{"compound": "chalcopyrite silver aluminum diselenide", "method": "r²SCAN with spin-orbit coupling", "r²SCAN band gap including spin–orbit coupling [eV]": 1.75, "experiment": "band gap = 2.7 eV (powder, diffuse reflectance)"}